Computed values

When hexagonal Br9 Cs3 W2 in P6$_{3}$/mmc, hexagonal is calculated with HSEsol, the calculated direct gap E$_{g}$^dir is 1.88 eV, the calculated density is 5.33 g cm⁻³ and the formation energy with respect to competing phases is 38 meV/atom.

We ran r²SCAN on BaRuI6 in P-1 and found that its calculated density is 4.32 g cm⁻³, its formation energy with respect to competing phases is 25 meV/atom and its cohesive energy is 2.82 eV atom⁻¹.

When rhombohedral B10 C2 Ti7 in R$\bar{3}$m, rhombohedral is calculated with r²SCAN, the E$_{f}$ is -1.08 eV atom⁻¹.

We ran r2SCAN+U+rVV10 on CoWO3(SeO4) in P21/c (remark: the magnetic order is undecided) and found that its maximum local magnetic moment is 2.59 Bohr magnetons, its μ$_{0M}$ is 0.00 T and its energetic preference for ferromagnetism over the lowest-lying alternative ordering is -6 meV per magnetic atom.

We ran r²SCAN on Ni5B3 in P4/ncc and found that its E$_{f}$ is 0.07 eV atom⁻¹.

We ran GGA-PBEsol on orthorhombic C4 Ta1 Tc4 Zr3 in Pma2, orthorhombic and found that its E$_{f}$ is -0.53 eV atom⁻¹.

When CaYCuO3 in Pbcm is calculated with r²SCAN, the E$_{f}$ is -2.79 eV atom⁻¹.

When cubic Ca1 F2 in Fm$\bar{3}$m, cubic is calculated with an optimally tuned hybrid (PBE-based), the excess of the minimum direct energy gap over E$_{g}$ as predicted by the optimally tuned hybrid is 0.28 eV, the SR exact-exchange weight from optimal tuning is 44.8 % and the spread of the Wannier function used for tuning is 0.65 Å².

When monoclinic Fe22 O40 Zn7 in Cm, monoclinic is calculated with r2SCAN+U, the calculated density is 5.16 g cm⁻³ and the formation energy with respect to competing phases is 14 meV/atom.

We ran HSE on tetragonal Ge1 O4 Si1 in P$\bar{4}$2$_{1}$m, tetragonal and found that its calculated direct gap E$_{g}$^dir is 5.21 eV.

We ran r2SCAN+rVV10 on B2 RbCl and found that its bulk modulus B$_{0}$ is 23 GPa. In experiments on RbCl (Pm-3m), the bulk modulus is 19.9 GPa (extrapolated to zero pressure, where this structure is unstable, at 300 K, by x-ray diffraction under compression, on a polycrystal).

When tetragonal Ga1 Ge1 Mn2 in I4/mmm, tetragonal is calculated with r²SCAN, the maximum local magnetic moment is 3.39 Bohr magnetons, the μ$_{0M}$ is 0.00 T, the absolute spin polarisation at the Fermi level is 0.00 % and the energetic preference for ferromagnetism over the lowest-lying alternative ordering is -119 meV per magnetic atom.